Simulation summary

[PET-OMat-S+D3(BJ) (machine-learned potential)] alpha-CsSnI3 in Pm-3m: formation energy from the elements = -1.23 eV/atom
[PBE] orthorhombic CdHgSSe in No. 16, 2 + 2 superlattice: formation energy from the elements = -0.39 eV/atom
[PBE] CeLaTa2S2 in P4mm: formation energy from the elements = -0.74 eV/atom
[PBEsol] RuRhCoNi in Pc, 2 + 2 superlattice: formation energy from the elements = 0.10 eV/atom
[PET-OMat-S (machine-learned potential)] VCoCuAl in P4mm: formation energy from the elements = -0.22 eV/atom
[PBE] Sc2ZrAs2SeS in Pmm2, 2 + 2 superlattice: formation energy from the elements = -1.31 eV/atom
[PBEsol] orthorhombic HfMoV2O8 in No. 21, 2 + 2 superlattice: formation energy from the elements = -2.54 eV/atom
[MACE-MPA-0 (machine-learned potential)] MnNi3Al2Zn2 in P4mm, 2 + 2 superlattice: formation energy from the elements = -0.37 eV/atom
[r2SCAN] orthorhombic ScVGaAs in No. 31 (remark: doubtful: it includes the strain energy of another functional's geometry): formation energy from the elements = -0.57 eV/atom
[PW91] tetragonal Ca4AsPO in No. 107, 1 + 1 superlattice (remark: doubtful: it includes the strain energy of another functional's geometry): formation energy from the elements = -1.83 eV/atom
[rev-vdW-DF2] trigonal In3GaTe2S2 in No. 156: formation energy from the elements = -0.38 eV/atom
[PBE] epsilon-dititanium nitride in No. 136: formation energy from the elements = -1.34 eV/atom; vs observed: formation enthalpy = -397.4 kJ/mol (handbook value quoted as experimental)
[vdW-DF2] orthorhombic MnCoPt2Pd2Ni2 in No. 47, 2 + 2 superlattice (remark: doubtful: it includes the strain energy of another functional's geometry): formation energy from the elements = 0.02 eV/atom
[LDA] vacancy-ordered double perovskite cesium chlorostannate (remark: doubtful: it includes the strain energy of another functional's geometry): formation energy from the elements = -1.74 eV/atom
[MACE-MPA-0+D3(BJ) (machine-learned potential)] tetragonal KLaSn2O6 in No. 123: formation energy from the elements = -2.39 eV/atom
[PET-OMAD-S (machine-learned potential)] orthorhombic RbCuS2 in No. 63: formation energy from the elements = -0.56 eV/atom
[LAK] tetragonal SrLaPd4Ge4 in No. 123, 1 + 1 superlattice (remark: doubtful: it includes the strain energy of another functional's geometry): formation energy from the elements = -0.70 eV/atom
[r2SCAN] tetragonal BaO2 in I4/mmm: formation energy from the elements = -2.09 eV/atom; vs observed: formation enthalpy = -636.4 kJ/mol (298 K)
[RPBE] trigonal In2MnAlO6 in No. 164, 2 + 2 superlattice (remark: doubtful: it includes the strain energy of another functional's geometry): formation energy from the elements = -1.76 eV/atom
[PBE] FeRuCo3Ni3 in P-4m2, 1 + 1 superlattice: formation energy from the elements = 0.05 eV/atom
[rev-vdW-DF2] InGaTe2, sheet: formation energy from the elements = -0.23 eV/atom
[MACE-MPA-0 (machine-learned potential)] trigonal YLuO3 in No. 164, 4 + 4 superlattice: formation energy from the elements = -3.70 eV/atom
[PET-OMAD-S (machine-learned potential)] trigonal PdIr in No. 164, 4 + 4 superlattice: formation energy from the elements = 0.07 eV/atom
[PET-OMat-S (machine-learned potential)] AgCuIn2S4 in I-4: formation energy from the elements = -0.47 eV/atom